SrSn(PO4)2 (C2/c): theory against experiment

Volume: calculated: r2SCAN meta-GGA 13.36 Å³/atom; HSE06 hybrid DFT 13.51 Å³/atom | expt.: 13.23 Å³/atom (293 K, diffraction)
Density: calculated: HSE06 hybrid DFT 4.06 g/cm³; r2SCAN meta-GGA 4.1 g/cm³ | expt.: 4.146 g/cm³ (single crystal, 298 K, X-ray density, single-crystal X-ray diffraction)